Computed values

formula; space group; system; theory; remark; result; expt.
α-cristobalite GeO2; P41212; -; GGA-PBEsol; -; "lowest optical phonon at the zone centre (negative if imaginary) 71.29 cm⁻¹; mean electronic relative permittivity 2.960; long-wavelength refractive index (mean over directions) 1.720; birefringence (extraordinary less ordinary index) -0.008"; "GeO2 (P42/mnm): electronic permittivity = 4.1 (in the basal plane); GeO2 (hexagonal, P3121): size of the birefringence = 0.04; GeO2 (phase not stated): refractive index = 2.016 (at 589 nm, 6-coordinate polymorph)"
gamma-TaNO; -; uniaxial [100] strain of -0.8%; GGA-PBEsol; doubtful; hole mass (harmonic mean over directions) 1.062 m_e; -
CdMnTe2; Cm; +1.5% uniaxial strain along [010], other dimensions held; GGA-PBEsol; doubtful; hole mass (harmonic mean over directions) 0.363 m_e; -
Ga4TeSeS2; No. 156; -; vdW-DF2; doubtful: the gap is so narrow that the bands may be inverted; electron effective mass 0.12 m_e; -
NbSiC2; P63mc; -; GGA-PBEsol; -; density of states within about 0.2 eV of the Fermi level 0.419 states/eV per atom; -
CdSnSiGeO7; No. 1; uniaxial [010] strain of +1.2%; r²SCAN; -; "energy relative to the unstrained cell 0.697 meV/atom; uniaxial stress, positive in tension 1.649 GPa"; -
PtSe; No. 131; -; GGA-PBEsol; -; bulk modulus 120 GPa; -
Cs2Pb2Cl3Br3; No. 99; -; PET-MAD-S 1.6 (machine-learned potential); -; volume 39.3 Å³/atom; -
Zr2N2O; No. 139; -; LDA; doubtful; hole mass (harmonic mean over directions) 0.656 m_e; -
K2InGaSe4; No. 121; -; GGA-PBEsol; -; formation energy -0.91 eV/atom; -
silicon(IV) oxide; No. 227; -; PBE+D3(BJ); doubtful; hole mass (harmonic mean over directions) 1.329 m_e; -
SnSiGe2; No. 8; +1% biaxial strain parallel to (001); GFN1-xTB (tight binding); -; volume 25.5 Å³/atom; -
HfNiSi; F-43m; +1.5% biaxial strain in the (001) plane; GGA-PBEsol; doubtful; "mean electronic relative permittivity 19.83; long-wavelength refractive index (mean over directions) 4.453"; -
defect chalcopyrite zinc gallium sulfide; -; uniaxial [100] strain of -0.5%; r²SCAN; -; calculated band gap 2.93 eV; -
Mn; Im-3m; -; GGA-PBE; -; "density of states within about 0.2 eV of the Fermi level 2.191 states/eV per atom; mean Fermi velocity 3.119 10⁵ m/s"; -
BaAuInAs2; No. 156; uniaxial [0001] strain of -3%; MACE-MPA-0 (machine-learned potential); -; lowest optical phonon at the zone centre (negative if imaginary) 47.22 cm⁻¹; -
TaNbCo6; No. 225; -; r²SCAN; -; volume 11.7 Å³/atom; -
rocksalt silver monochloride; No. 225; uniaxial [110] strain of -1.5%; GGA-PBEsol; without LO-TO splitting; highest zone-center phonon 124 cm-1; unstrained AgCl (Fm-3m): highest zone-centre phonon = 119 cm⁻¹ (25 K, far-infrared reflection)
SnGeSTe; No. 160; -; r²SCAN; -; volume 27.0 Å³/atom; -
GeSi2N4; Cc; -; GGA-PBEsol; -; calculated band gap 3.29 eV; -
A15 Ti3Ir; -; uniaxial [111] strain of -0.8%; GGA-PBE; -; calculated band gap 0.00 eV; unstrained Ti3Ir (Pm-3n): band gap = 0 eV (a metal, no gap)
K3Mn2Tl; Cmce; -; GGA-PBE; -; volume 39.8 Å³/atom; -
In2Al2N3As; Cm; +1.2% uniaxial strain along [010]; LDA; -; "energy relative to the unstrained cell 1.111 meV/atom; uniaxial stress, positive in tension 1.907 GPa"; -
Al8Te3Se3S2; No. 6; -; PBE+D3(BJ); -; volume 26.0 Å³/atom; -
Zn2SeS; No. 156; uniaxial [11-20] strain of -1%; HSE; -; calculated band gap 2.67 eV; -
GaAlN2; No. 156; -; PBE+D3(BJ); doubtful: the result may owe much to the strain of another method's geometry; calculated smallest direct gap 3.120 eV; -
Ta2Mo2GeSi7; Imm2; -; GGA-PBE; -; density of states within about 0.4 eV of the Fermi level 0.295 states/eV per atom; -
Hf2N2S; No. 194; -; r²SCAN; -; formation energy -2.00 eV/atom; -
Li3TaNb2O9; Cm; -; GGA-PBEsol; -; formation energy -2.62 eV/atom; -
Li2BiSbO6; No. 146; +0.8% biaxial strain parallel to (0001); GGA-PBEsol; -; "lattice constant a 5.395 Å; lattice constant c 14.36 Å; density 6.065 g/cm³; mean distance to the nearest neighbour 2.040 Å; shortest distance from O to its first shell of neighbours 1.996 Å; longest distance from O to its first shell of neighbours 2.378 Å"; -
zirconium silicon telluride; No. 129; -; PBE+D3(BJ); -; volume 20.5 Å³/atom; volume = 21.66 Å³/atom (295 K, diffraction)
LaYAl2O6; No. 155; -; LDA; doubtful; hole mass (harmonic mean over directions) 0.991 m_e; -